Calculated properties

compound; symmetry; system; method; remark; result; measured
GaAlBi2; P-4m2; on the lattice of GaAlSb2; r2SCAN+rVV10; doubtful; "elastic modulus C44 26.33 GPa; Poisson's ratio (Voigt–Reuss–Hill average) 0.369; longitudinal sound velocity vl (polycrystalline) 3.593 km/s; S-wave velocity of the polycrystalline material 1.639 km/s; θD^el 179.4 K"; -
ZrGeO4; I-4m2; -; PET-OMAD-S (machine-learned potential); -; "elastic modulus C44 41.02 GPa; Poisson's ratio (Voigt–Reuss–Hill average) 0.360; longitudinal sound velocity vl (polycrystalline) 7.024 km/s; S-wave velocity of the polycrystalline material 3.283 km/s; θD^el 475.3 K"; -
fcc Cu; -; -; GGA-PBEsol; -; elastic modulus C44 91.76 GPa; C44 75 GPa (cubic, single crystal, 298 K)
Mo2CSi; R-3m; -; PET-MAD-S 1.6 (machine-learned potential); -; "elastic modulus C44 123.1 GPa; Poisson's ratio (Voigt–Reuss–Hill average) 0.345; longitudinal sound velocity vl (polycrystalline) 6.320 km/s; S-wave velocity of the polycrystalline material 3.077 km/s; θD^el 440.9 K"; -
Cu2ZnHfS4; I-4; -; PET-OMAD-S (machine-learned potential); -; "elastic modulus C44 26.80 GPa; Poisson's ratio (Voigt–Reuss–Hill average) 0.391; longitudinal sound velocity vl (polycrystalline) 4.490 km/s; S-wave velocity of the polycrystalline material 1.903 km/s; θD^el 239.2 K"; -
AlGa2P2As; I-4m2; -; PET-OMAD-S (machine-learned potential); -; elastic modulus C44 55.78 GPa; -
LaSc2S4Br; P4/mmm; -; MACE-MPA-0 (machine-learned potential); -; "elastic modulus C44 7.32 GPa; Poisson's ratio (Voigt–Reuss–Hill average) 0.367; longitudinal sound velocity vl (polycrystalline) 4.962 km/s; S-wave velocity of the polycrystalline material 2.272 km/s; θD^el 245.1 K"; -
wurtzite ZnO; P63mc; -; CHGNet 0.3.0 (machine-learned potential); -; "elastic modulus C44 30.16 GPa; Poisson's ratio (Voigt–Reuss–Hill average) 0.376; longitudinal sound velocity vl (polycrystalline) 5.506 km/s; S-wave velocity of the polycrystalline material 2.451 km/s; θD^el 355.7 K"; C44 42.47 GPa (single crystal, 300 K), Poisson's ratio 0.358 (hexagonal, 293 K, polycrystal average from single-crystal data), longitudinal speed of sound 6.4 km/s (zincite), transverse speed of sound 2.84 km/s (Voigt-Reuss-Hill average of measured elastic constants), Debye temperature 416 K (wurtzite, extrapolated to 0 K)
Zn4Te3Se; P-43m; -; GGA-PBEsol; -; "elastic modulus C44 33.27 GPa; Poisson's ratio (Voigt–Reuss–Hill average) 0.299; longitudinal sound velocity vl (polycrystalline) 3.899 km/s; S-wave velocity of the polycrystalline material 2.086 km/s; θD^el 232.6 K"; -
fcc Mg; -; -; r²SCAN; -; "elastic modulus C44 29.80 GPa; Poisson's ratio (Voigt–Reuss–Hill average) 0.318; longitudinal sound velocity vl (polycrystalline) 5.855 km/s; S-wave velocity of the polycrystalline material 3.024 km/s; θD^el 356.7 K"; Mg (P63/mmc): Poisson's ratio 0.29 (polycrystal, 295 K), longitudinal speed of sound 5.77 km/s (drawn, annealed), transverse speed of sound 3.1 km/s (293 K), Debye temperature 330 K (average value)
ordered In0.5Ga0.5As; P3m1; -; GGA-PBE; doubtful; "elastic modulus C44 25.02 GPa; Poisson's ratio (Voigt–Reuss–Hill average) 0.272; empirical-model Hv 4.277 GPa; longitudinal sound velocity vl (polycrystalline) 4.171 km/s; S-wave velocity of the polycrystalline material 2.334 km/s; θD^el 258.8 K"; -
C2Ge5Si5; P3m1; -; MACE-MPA-0 (machine-learned potential); -; elastic modulus C44 34.53 GPa; -
ordered In0.5Ga0.5Se; R3m; -; SevenNet-l3i5+D3(BJ) (machine-learned potential); -; elastic modulus C44 7.05 GPa; -
purple plague (AuAl2); -; on the lattice of AuGa2; r2SCAN+D3(BJ); -; "elastic modulus C44 55.97 GPa; Poisson's ratio (Voigt–Reuss–Hill average) 0.308; longitudinal sound velocity vl (polycrystalline) 4.611 km/s; S-wave velocity of the polycrystalline material 2.427 km/s; θD^el 304.9 K"; unstrained AuAl2 (CaF2 type, Fm-3m): Debye temperature 297 K (calorimetric, from 1.4-4.2 K heat capacity, low-temperature calorimetry)
ordered GaTe0.5Se0.5; R3m; -; PET-OMat-S+D3(BJ) (machine-learned potential); -; "elastic modulus C44 11.52 GPa; Poisson's ratio (Voigt–Reuss–Hill average) 0.234"; -
Co7Cu3; P3m1; -; PET-OMat-S (machine-learned potential); -; elastic modulus C44 57.64 GPa; -